formula  space group  system  expt.  theory  remark  V/N [Å^3/atom]
KZnLaH6  P3m1  -  -  DFT-PBE  -  11.5
CuInS2  P3m1  -  CuInS2 (I-42d): volume 21.22 Å³/atom (diffraction)  DFT-PBE  -  22.1
Cu3PBi  Pmm2  -  -  PBE+D3(BJ)  -  17.5
alpha-CsPbI3  Pm-3m  at 1 GPa  CsPbI3 (Pnma) at ambient pressure: volume 44.51 Å³/atom (295 K, diffraction)  PBEsol+D3  -  45.6
PtNiCu2Al4  Pmmm  -  -  DFT-r2SCAN  -  13.0
YLuAl2O6  I-42m  at 10 GPa  -  PBE+SOC  -  9.7
Sc2InBN4  P2/m  -  -  DFT-PBE  -  13.3
HfZr2TiO8  P2/m  +1% biaxial strain in the (001) plane  -  PET-OMat-S (machine-learned potential)  -  12.5
TiNiGe2  Pmn21  -0.75% uniaxial strain along [100]  -  SevenNet-0 (machine-learned potential)  doubtful: it relaxed to a cell whose proportions differ from the given one's by over 8%  14.8
wurtzite ZnS  P63mc  -3% uniaxial strain along [1-100]  unstrained ZnS (P63mc): volume 19.81 Å³/atom (diffraction)  Stillinger-Weber (force field)  -  19.6
Hf2TaNbN4  P3m1  P3m1 order with 20% unlike pairs  -  DFT-PBEsol  -  10.9
Mo4S3Se4Te  Cm  -  -  PBE+D3(BJ)  -  19.4
VNb2TaO8  P2/m  -1.5% biaxial strain in the (100) plane  -  DFT-PBEsol  -  11.2
K3Sr  Pm-3m  -  -  optB88-vdW  -  66.3
Pt  -  -  volume 15.08 Å³/atom (diffraction)  LAK  -  16.0
YLuO3  P63/mmc  -  -  DFT-PBEsol  -  14.4